Simulation summary

Task: estimate the DFT-r2SCAN result for rhombohedral Na2LaO6I in R-3.
Answer: lattice constant a 5.829 Å, lattice constant c 14.10 Å, density 4.896 g/cm³, mean distance to the nearest neighbour 2.032 Å, shortest distance from La to its first shell of neighbours 2.389 Å and longest distance from La to its first shell of neighbours 2.389 Å

Task: estimate the DFT-r2SCAN result for rhombohedral ordered In0.25Al0.75P0.5As0.5 in R3m.
Answer: lattice constant a 4.019 Å, lattice constant c 39.38 Å, density 3.685 g/cm³, mean distance to the nearest neighbour 2.415 Å, shortest distance from In to its first shell of neighbours 2.507 Å and longest distance from In to its first shell of neighbours 2.633 Å

Q: What does DFT-r2SCAN give for tetragonal InAl2BN4 in P-42m (7.5 GPa)?
A: The lattice constant a is 4.336 Å, the lattice constant c is 4.223 Å, the density is 4.929 g/cm³, the mean distance to the nearest neighbour is 1.758 Å, the shortest distance from Al to its first shell of neighbours is 1.892 Å and the longest distance from Al to its first shell of neighbours is 1.892 Å.

Q: What does DFT-PBEsol give for tetragonal GaNbO4 in I-4 (uniaxial strain ε = +1% along [110])?
A: The lattice constant a is 5.981 Å, the lattice constant c is 8.396 Å, the density is 2.506 g/cm³, the mean distance to the nearest neighbour is 1.823 Å, the shortest distance from O to its first shell of neighbours is 1.822 Å and the longest distance from O to its first shell of neighbours is 1.832 Å.

Task: estimate the DFT-HSE06 result for Sn2PbSSeTe in I4mm.
Answer: lattice constant a 4.334 Å, lattice constant c 18.58 Å, density 6.502 g/cm³, mean distance to the nearest neighbour 2.848 Å, mean distance from Pb to its 6 nearest neighbours 3.097 Å and mean distance from Sn to its 6 nearest neighbours 3.079 Å

Task: estimate the r2SCAN+D3(BJ) result for orthorhombic AgNCO in Cmcm (-0.8% isotropic strain within the (010) plane).
Answer: lattice constant a 3.663 Å, lattice constant b 10.99 Å, lattice constant c 5.779 Å, density 4.280 g/cm³, mean distance to the nearest neighbour 1.433 Å and shortest distance from N to its first shell of neighbours 1.175 Å
Experimentally, AgNCO (Cmcm) has a = 3.88, b = 10.752, c = 5.804 Å (crystal structure redetermination, on the paper's own axes). Experimentally, unstrained AgNCO (orthorhombic, Cmcm) has a density of 4.107 g/cm³ (single crystal, X-ray density, X-ray diffraction).

Task: estimate the DFT-HSE06 result for triclinic MgBeSn2P2As2 in P1 (+3% isotropic strain within the (001) plane).
Answer: lattice constant a 5.869 Å, lattice constant b 5.875 Å, lattice constant c 6.947 Å, density 4.150 g/cm³, mean distance to the nearest neighbour 2.378 Å and shortest distance from Be to its first shell of neighbours 2.229 Å

Task: estimate the DFT-HSE06 result for Pb4CdSTe4 in R-3m.
Answer: lattice constant a 4.468 Å, lattice constant c 54.62 Å, density 7.827 g/cm³, mean distance to the nearest neighbour 3.117 Å, shortest distance from S to its first shell of neighbours 3.030 Å and longest distance from S to its first shell of neighbours 3.030 Å

Task: estimate the DFT-r2SCAN result for orthorhombic BaPtAu4 in Cmmm (1 GPa).
Answer: lattice constant a 5.780 Å, lattice constant b 9.834 Å, lattice constant c 4.500 Å, density 14.55 g/cm³, mean distance to the nearest neighbour 2.857 Å and shortest distance from Au to its first shell of neighbours 2.739 Å

Task: estimate the DFT-HSE06 result for Ga2Al3As3Sb2 in Imm2 (+3% biaxial strain in the (001) plane).
Answer: lattice constant a 4.279 Å, lattice constant b 4.282 Å, lattice constant c 28.53 Å, density 4.375 g/cm³, mean distance to the nearest neighbour 2.560 Å and shortest distance from As to its first shell of neighbours 2.513 Å

Q: What does DFT-r2SCAN give for Au3Sn6BiSb2 in C2/m (-1.5% uniaxial strain along [001])?
A: The lattice constant a is 7.427 Å, the lattice constant b is 12.74 Å, the lattice constant c is 7.012 Å, the density is 9.350 g/cm³, the mean distance to the nearest neighbour is 2.882 Å and the shortest distance from Sn to its first shell of neighbours is 2.798 Å.

Q: What does DFT-r2SCAN give for hexagonal TiAs in P63/mmc (2.5 GPa)?
A: The lattice constant a is 3.616 Å, the lattice constant c is 11.97 Å, the density is 6.016 g/cm³, the mean distance to the nearest neighbour is 2.544 Å, the shortest distance from Ti to its first shell of neighbours is 2.517 Å and the longest distance from Ti to its first shell of neighbours is 2.622 Å.
Experimentally, TiAs (B_i, P63/mmc) at ambient pressure has a = 3.64, c = 12.05 Å.

Task: estimate the DFT-r2SCAN result for LaY2LuO6 in P3m1.
Answer: lattice constant a 3.710 Å, lattice constant c 11.78 Å, density 6.953 g/cm³, mean distance to the nearest neighbour 2.299 Å, shortest distance from O to its first shell of neighbours 2.212 Å and longest distance from O to its first shell of neighbours 3.186 Å

Task: estimate the r2SCAN+D3(BJ) result for SbP in P-3m1.
Answer: lattice constant a 3.718 Å, lattice constant c 9.223 Å, density 4.593 g/cm³, mean distance to the nearest neighbour 2.569 Å and mean distance from Sb to its 3 nearest neighbours 2.569 Å

Task: estimate the DFT-r2SCAN result for trigonal SrCoO6Br in P312 (uniaxial strain ε = -1% along [0001]).
Answer: lattice constant a 4.882 Å, lattice constant c 5.386 Å, density 4.816 g/cm³, mean distance to the nearest neighbour 1.897 Å, shortest distance from O to its first shell of neighbours 1.817 Å and longest distance from O to its first shell of neighbours 1.873 Å

Q: What does DFT-r2SCAN give for tetragonal ordered Sc0.2Al0.8N in I-4m2?
A: The lattice constant a is 3.154 Å, the lattice constant c is 22.45 Å, the density is 3.314 g/cm³ and the mean distance to the nearest neighbour is 1.921 Å.

Task: estimate the DFT-r2SCAN result for Sc2InN3 in P-3m1 (at 8 GPa).
Answer: lattice constant a 3.202 Å, lattice constant c 7.739 Å, density 5.964 g/cm³, mean distance to the nearest neighbour 2.239 Å, shortest distance from N to its first shell of neighbours 2.223 Å and longest distance from N to its first shell of neighbours 2.290 Å

Q: What does DFT-r2SCAN give for LaIrAs in I41md?
A: The lattice constant a is 4.220 Å, the lattice constant c is 14.93 Å, the density is 10.15 g/cm³, the mean distance to the nearest neighbour is 2.710 Å, the shortest distance from As to its first shell of neighbours is 2.459 Å and the longest distance from As to its first shell of neighbours is 2.468 Å.

Q: What does HSE06+D3 give for monoclinic ordered Hf0.5Zr0.5SSe in Cm?
A: The lattice constant a is 13.90 Å, the lattice constant b is 3.698 Å, the lattice constant c is 6.399 Å, the density is 5.586 g/cm³, the mean distance to the nearest neighbour is 2.578 Å and the β of the conventional cell is 117.3 °.

Q: What does DFT-r2SCAN give for ZnCdSn2O6 in R3?
A: The lattice constant a is 5.400 Å, the lattice constant c is 14.09 Å, the density is 7.159 g/cm³ and the mean distance to the nearest neighbour is 2.057 Å.

Task: estimate the DFT-r2SCAN result for gamma-TiAl (uniaxial strain ε = -2% along [001]).
Answer: lattice constant a 2.833 Å, lattice constant c 3.973 Å, density 3.898 g/cm³, mean distance to the nearest neighbour 2.821 Å, shortest distance from Al to its first shell of neighbours 2.821 Å and longest distance from Al to its first shell of neighbours 2.833 Å
Experiment gives TiAl (tetragonal P4/mmm) a = 2.826, c = 4.074 Å (phase in multiphase Dy-doped Ti-Al alloy, XRD Rietveld refinement). Experiment gives unstrained TiAl (γ, L1_0, P4/mmm) a density of 3.837 g/cm³.

Task: estimate the DFT-r2SCAN result for rhombohedral BaIr2Cu in R3m (-3.6% isotropic strain within the (0001) plane).
Answer: lattice constant a 4.203 Å, lattice constant c 16.87 Å, density 11.30 g/cm³, mean distance to the nearest neighbour 2.642 Å, shortest distance from Ir to its first shell of neighbours 2.430 Å and longest distance from Ir to its first shell of neighbours 2.549 Å

Q: What does DFT-r2SCAN give for monoclinic ordered Cs0.5K0.5CdP in C2/m?
A: The lattice constant a is 7.644 Å, the lattice constant b is 4.416 Å, the lattice constant c is 10.75 Å, the density is 4.200 g/cm³, the mean distance to the nearest neighbour is 2.931 Å and the mean distance from P to its 3 nearest neighbours is 2.549 Å.

Q: What does DFT-r2SCAN give for löllingite (FeAs2)?
A: The lattice constant a is 5.250 Å, the lattice constant b is 5.966 Å, the lattice constant c is 2.873 Å, the density is 7.592 g/cm³ and the mean distance to the nearest neighbour is 2.360 Å.
In the lab, FeAs2 (Pnnm) shows a = 5.301, b = 5.986, c = 2.882 Å (diffraction, on the paper's own axes) and a density of 7.4 g/cm³ (loellingite).

Q: What does DFT-PBEsol give for HgSiSe in Pmn21?
A: The lattice constant a is 3.500 Å, the lattice constant b is 7.060 Å, the lattice constant c is 5.307 Å, the mean distance to the nearest neighbour is 2.607 Å and the mean distance from Si to its 3 nearest neighbours is 2.511 Å.

Q: What does r2SCAN+D3(BJ) give for vulcanite CuTe (+1.5% isotropic strain within the (001) plane)?
A: The lattice constant a is 3.253 Å, the lattice constant b is 4.034 Å, the lattice constant c is 6.939 Å, the density is 6.973 g/cm³, the mean distance to the nearest neighbour is 2.591 Å and the shortest distance from Te to its first shell of neighbours is 2.591 Å.
Experiment gives CuTe (Pmmn) a = 3.155, b = 4.092, c = 6.956 Å (diffraction, on the paper's own axes). Experiment gives unstrained CuTe (orthorhombic, Pmmn) a density of 7.09 g/cm³ (298 K).

Task: estimate the DFT-r2SCAN result for β-Si3N4 in P63/m.
Answer: lattice constant a 7.606 Å, lattice constant c 2.906 Å, density 3.201 g/cm³, mean distance to the nearest neighbour 1.732 Å, shortest distance from N to its first shell of neighbours 1.729 Å and longest distance from N to its first shell of neighbours 1.736 Å
Experiment gives it a = 7.595, c = 2.902 Å (β, X-ray diffraction) and a density of 3.19 g/cm³ (β, hexagonal, theoretical density).

Q: What does DFT-r2SCAN give for monoclinic Fe2CoSi in C2/m?
A: The lattice constant a is 4.909 Å, the lattice constant b is 4.909 Å, the lattice constant c is 3.720 Å, the density is 7.363 g/cm³, the mean distance to the nearest neighbour is 2.454 Å and the mean distance from Si to its 12 nearest neighbours is 2.514 Å.

Task: estimate the DFT-r2SCAN result for zinc-blende MgTe (-3% isotropic strain within the (111) plane).
Answer: lattice constant a 6.385 Å, density 3.883 g/cm³, mean distance to the nearest neighbour 2.759 Å, shortest distance from Te to its first shell of neighbours 2.759 Å, longest distance from Te to its first shell of neighbours 2.787 Å and strain normal to the (111) plane 2.344 %
Experimentally, unstrained MgTe (wurtzite, P63mc) has a density of 3.85 g/cm³. Experimentally, unstrained MgTe (zincblende, F-43m) has a = 6.42 Å.

Task: estimate the DFT-r2SCAN result for trigonal Zr2NbC2N in P-3m1.
Answer: lattice constant a 3.257 Å, lattice constant c 7.913 Å, density 7.158 g/cm³ and mean distance to the nearest neighbour 2.285 Å

Q: What does r2SCAN+D3(BJ) give for orthorhombic AsF3 in Pna21 (4.5 GPa)?
A: The lattice constant a is 6.346 Å, the lattice constant b is 4.770 Å, the lattice constant c is 6.836 Å, the density is 4.234 g/cm³, the mean distance to the nearest neighbour is 1.755 Å and the shortest distance from As to its first shell of neighbours is 1.751 Å.

Q: What does r2SCAN+D3(BJ) give for WSCl4 in P-1 (at 1.5 GPa)?
A: The lattice constant a is 5.880 Å, the lattice constant b is 6.688 Å, the lattice constant c is 7.968 Å, the density is 4.196 g/cm³, the mean distance to the nearest neighbour is 2.227 Å and the shortest distance from S to its first shell of neighbours is 2.080 Å.
When WSCl4 (P-1) is measured, a = 6.092 Å (single crystal, single-crystal X-ray diffraction, on the paper's own axes). When WSCl4 (P-1) at ambient pressure is measured, the density is 3.76 g/cm³ (single crystal, X-ray density, X-ray diffraction).